DFT results

- NaBO₂ (sodium metaborate) in R3̄m: HSE calculated energy gap 5.97 eV
- Zn₅Ga₁₂O₂N₁₄ in Imm2: r²SCAN shear modulus 33.1 GPa, elastic modulus 89.8 GPa
- Fe2BiO in I41/amd: r²SCAN cell volume per atom 17.7 Å³/atom
- Cu6SnO3 in R-3, (01-12) surface: r²SCAN (remark: perhaps lowered by a distortion) surface formation energy 1.14 J/m2
- Y3AlB in Pm-3m, (110) surface: r²SCAN WF 2.68 eV
- Tl₄SrTe₃ in I4/mcm: HSE calculated energy gap 0.73 eV
- Rb₄Bi₃SbF₁₆ in P1: PBEsol, at 0 K, by one route P_sp 21.5 μC/cm²
- NaHg in Pm3̄m: r2SCAN+rVV10 cell volume per atom 24.0 Å³/atom; vs lab value: NaHg (Cmcm): volume 25.26 Å³/atom (diffraction)